Simulation summary

BLYP gives YPdZnGe2 in I-4m2 an average DOS within approximately ±0.2 eV of the Fermi level of 0.213 states/eV per atom. HSE06 hybrid DFT gives rhombohedral Ni3C (+2% isotropic strain within the (10-10) plane) an average DOS within approximately ±0.2 eV of the Fermi level of 0.373 states/eV per atom, an elastic strain energy of 5.776 meV/atom and a mean in-plane stress (negative in compression) of 4.971 GPa. rVV10 gives NbWSSe3 in P3m1 an average DOS within approximately ±0.2 eV of the Fermi level of 0.491 states/eV per atom, an isotropic shear modulus μ (Hill approximation) of 27.21 GPa, a Hill-averaged Young's modulus of 69.29 GPa, a C11 of 159.4 GPa, a C12 of 47.23 GPa and a C13 of 13.18 GPa. LDA (VWN) gives BaAg2Si2 in I4/mmm (biaxially strained by +2% in the (110) plane, cell otherwise fixed) an average DOS within approximately ±0.2 eV of the Fermi level of 0.372 states/eV per atom. r2SCAN meta-GGA predicts that TiTaRuAl in Pmmm has an average DOS within approximately ±0.2 eV of the Fermi level of 0.723 states/eV per atom, a mean magnitude of the group velocity on the Fermi surface of 4.110 10⁵ m/s, a direction-averaged ω_p of 5.011 eV and a product of resistivity and electron mean free path, averaged over directions of 9.937 10⁻¹⁶ Ω m². HSE12s gives SrMg2Ag4 in I4/mmm (remark: doubtful) an average DOS within approximately ±0.2 eV of the Fermi level of 0.280 states/eV per atom. HSE06 hybrid DFT predicts that CoPdP in P4/nmm has an average DOS within approximately ±0.2 eV of the Fermi level of 0.164 states/eV per atom. HSE06 hybrid DFT predicts that BaRh2Sn in R-3m (-0.75% strain applied along the [0001] axis) has an average DOS within approximately ±0.2 eV of the Fermi level of 0.392 states/eV per atom, a mean magnitude of the group velocity on the Fermi surface of 6.141 10⁵ m/s, an elastic strain energy of 0.266 meV/atom and a tension-positive uniaxial stress of -0.591 GPa. DFT-LDA gives Pt3Al in Pm-3m an average DOS within approximately ±0.2 eV of the Fermi level of 0.653 states/eV per atom and a mean magnitude of the group velocity on the Fermi surface of 3.968 10⁵ m/s. WC gives AlSb in P6_3/mmc (biaxially strained by +2% in the (0001) plane, cell otherwise fixed) an average DOS within approximately ±0.2 eV of the Fermi level of 0.401 states/eV per atom and a mean magnitude of the group velocity on the Fermi surface of 8.071 10⁵ m/s. HISS gives PtCu3 in Cmmm an average DOS within approximately ±0.2 eV of the Fermi level of 0.211 states/eV per atom and a mean magnitude of the group velocity on the Fermi surface of 10.20 10⁵ m/s. HSEsol+SOC gives WP2 in Cmc2_1 (-1% isotropic strain within the (100) plane) an average DOS within approximately ±0.2 eV of the Fermi level of 0.144 states/eV per atom, an elastic strain energy of 4.460 meV/atom and a mean in-plane stress (negative in compression) of -5.057 GPa. r2SCAN meta-GGA predicts that W2TaMo3 in P2/m (using the Ti2TaMo3 cell parameters) has an average DOS within approximately ±0.2 eV of the Fermi level of 0.401 states/eV per atom, a direction-averaged ω_p of 7.045 eV and a product of resistivity and electron mean free path, averaged over directions of 8.980 10⁻¹⁶ Ω m². DFT-LDA predicts that Sr2Cr3As2O2 in I-4m2 has an average DOS within approximately ±0.2 eV of the Fermi level of 0.544 states/eV per atom, a spin polarization near the Fermi level of 40.12 % and a largest on-site spin moment of 3.077 μ_B. When Sr2Cr3As2O2 (I4/mmm) is measured, the ordered moment is 3.34 μB (for Cr, neutron powder diffraction). DFT-LDA gives Ta2Sn in P63/mmc an average DOS within approximately ±0.2 eV of the Fermi level of 0.799 states/eV per atom. SOGGA predicts that GaSb4P2As3 in Imm2 has an average DOS within approximately ±0.2 eV of the Fermi level of 0.326 states/eV per atom. GGA-PBEsol gives InZnAsO in R-3m an average DOS within approximately ±0.2 eV of the Fermi level of 0.220 states/eV per atom. SOGGA gives Zn3Ru in P6_3/mmc an average DOS within approximately ±0.2 eV of the Fermi level of 0.422 states/eV per atom. r2SCAN meta-GGA predicts that Rh2Zr3Cd in Fmmm (using the Rh2CdIn3 cell parameters) has an average DOS within approximately ±0.2 eV of the Fermi level of 0.824 states/eV per atom. DFT-LDA gives RbWF6 in R-3 (using the RbCrF6 cell parameters) (remark: doubtful: the cells may be in different spin or electronic states, so their differences needn't come from the stated change) an average DOS within approximately ±0.2 eV of the Fermi level of 1.857 states/eV per atom. PBEsol+D3(BJ) predicts that CaCu4Cd in F-43m (using the CaCu4In cell parameters) has an average DOS within approximately ±0.2 eV of the Fermi level of 0.584 states/eV per atom. rVV10 gives WOF3 in Cmcm (+0.8% isotropic strain within the (100) plane) an average DOS within approximately ±0.2 eV of the Fermi level of 0.878 states/eV per atom, an elastic strain energy of 2.084 meV/atom and a mean in-plane stress (negative in compression) of 3.156 GPa. MGGAC gives Cu2PS4 in I-42m (+1.2% isotropic strain within the (001) plane) an average DOS within approximately ±0.2 eV of the Fermi level of 0.913 states/eV per atom. HISS predicts that CoNiCuAl2 in P3m1 (shear strain of +4.5% between the [0001] and [1-100] directions) has an average DOS within approximately ±0.2 eV of the Fermi level of 0.341 states/eV per atom, an elastic strain energy of 4.080 meV/atom and a shear component of the stress tensor of 2.264 GPa.